Computed values

1. Co<sub>4</sub>Pd<sub>5</sub> (I4/mmm): GGA-PBEsol electronic density of states near the Fermi level (within about 0.2 eV) 0.871 states/eV per atom, spin polarization P close to the Fermi level -53.43 %, maximum atom-resolved spin moment 1.877 μ_B
2. Cu2GeSe3 (Cm): vdW-DF3-opt2 mean atomic volume 21.9 Å^3/atom [lab value: Cu2GeSe3 (Cc): volume 21.48 Å³/atom (293 K, diffraction)]